Computed values

At the GGA-PBE level, KS3Br (R3m) shows a calculated lowest direct band-gap energy E_dir of 1.569 eV.

At the r2SCAN meta-GGA level, AgMo (Pmma) shows a lowest ω_opt(Γ) (< 0 if imaginary) of -123.2 cm⁻¹.

At the PET-OMAD-S (machine-learned potential) level, antifluorite disodium selenide (biaxially strained by +0.5% in the (111) plane) shows a volume per atom of 26 Å^3/atom. Experimentally, unstrained Na2Se (Fm-3m) has a volume of 26.31 Å³/atom (diffraction).

According to GGA-PBEsol, zinc-blende gallium monoarsenide (F-43m) (external pressure of 4 GPa) has a volume per atom of 22 Å^3/atom. Experimentally, GaAs (F-43m) at ambient pressure has a volume of 22.59 Å³/atom (diffraction).

At the PET-OMat-S (machine-learned potential) level, VHf2CN2 (P3m1) shows a lowest ω_opt(Γ) (< 0 if imaginary) of 95.26 cm⁻¹.

At the PET-OMat-S (machine-learned potential) level, Al2W3Ti3 (R32) shows a bulk modulus K of 164 GPa.

At the PET-MAD-S 1.6 (machine-learned potential) level, rock-salt LaAs (Fm-3m) shows a volume per atom of 29 Å^3/atom. Experiment gives LaAs (Fm-3m) a volume of 29.09 Å³/atom (diffraction).

At the RPBE level, copper (Fm-3m) (biaxially strained by +1.5% in the (001) plane) shows a near-Fermi-level density of states (DOS, window half-width ≈ 0.2 eV) of 0.300 states/eV per atom, a mean Fermi speed of 11.15 10⁵ m/s, a Drude ħω_p (rms average over x, y and z) of 8.930 eV, a basal-plane Drude plasma energy ħω_p of 8.942 eV, a Drude plasma energy ħω_p along the c axis of 8.905 eV and a ρ × λ (directional average) of 6.964 10⁻¹⁶ Ω m². In experiments on unstrained Cu (Fm-3m), the plasma energy is 8.8 eV (Drude fit to optical data), the plasma energy is 9.3 eV (bulk) and the plasma energy is 8.88 eV (Drude fit to measured dielectric function).

At the GGA-PBEsol level, NbTaN2 (P-6m2) shows a bulk modulus K of 350 GPa.

According to GFN1-xTB (tight binding), zinc-blende carborundum (-2.4% [110] uniaxial strain, lateral dimensions fixed) has a me* of 0.42 mₑ. In the lab, unstrained SiC (zincblende, F-43m) shows an electron mass of 0.31 m_e.

At the GGA-PBEsol level, ScAl2N3 (P3m1) shows a lattice parameter along the a axis of 3.192 Å, a lattice constant c of 7.947 Å, a density of 3.337 g/cm^3, a mean distance to the closest neighbouring atom of 1.925 Å, a min. N–1NN distance of 1.894 Å and a largest N–ligand distance in the first coordination shell of 2.126 Å.

According to GGA-PBEsol, B2AsSb (R3m) has a directional harmonic mean hole mass ⟨1/mh*⟩⁻¹ of 0.222 mₑ.

According to r2SCAN meta-GGA, fluorite-type LaH2 (Fm-3m) (+1% biaxial strain in the (001) plane) has an intrinsic resistivity at 300 K of 22 μΩ cm. Measurements on unstrained LaH2 (Fm-3m) find a resistivity of 30 μΩ cm (295 K).

According to PET-OMat-S (machine-learned potential), TiCuAg2 (P3m1) has a volume per atom of 16 Å^3/atom.

At the GGA-PBE level, antifluorite dimagnesium silicide (under uniaxial strain of +1.5% in the [001] direction) shows a volume per atom of 22 Å^3/atom. Measurements on unstrained Mg2Si (Fm-3m) find a volume of 21.34 Å³/atom (diffraction).

According to GGA-PBEsol, Ga2PAs (P3m1) has a Hill shear modulus of 47.16 GPa, an isotropic Young's modulus in the Voigt–Reuss–Hill (VRH) scheme of 117.4 GPa, a single-crystal elastic constant C11 of 145.8 GPa, a single-crystal elastic constant C12 of 48.85 GPa and a single-crystal elastic constant C13 of 32.17 GPa.